Simulation summary

formula & space group & case & theory & remark & result & experiment \\
\hline
CaO2 & C2/c & +3% uniaxial strain along [010], other dimensions held & HSE06+BSE & - & binding energy of the lowest direct exciton 2.029 eV; energy of the lowest bright exciton 4.725 eV; refractive index at 589 nm with excitons 1.855 & unstrained CaO2 (tetragonal, I4/mmm): refractive index = 1.895 (at 589 nm) \\
MgRh2Ga & Fm-3m & - & HSE & - & volume 13.8 Å³ per atom & - \\
Al1 B2 N2 P1 & P3m1 & - & LDA & - & volume 10.1 Å³ per atom & - \\
W2CuGa & Pmmm & - & optPBE-vdW & without LO-TO splitting & highest zone-center phonon 227 cm⁻¹ & - \\
Co1 Mo1 W2 & Ama2 & - & HSE12s & doubtful & volume 15.0 Å³ per atom & - \\
Sb2 Se1 Te2 & Immm & - & GGA-PBEsol & - & bulk modulus 39 GPa & Sb2 Se1 Te2 (R-3m): bulk modulus = 44 GPa (powder, high-pressure X-ray diffraction) \\
Cd1 Mg1 S4 Zn2 & R3m & - & LDA & without LO-TO splitting & highest zone-center phonon 398 cm⁻¹ & - \\
NbW5Ta2 & I4/mmm & - & WC & - & volume 16.4 Å³ per atom & - \\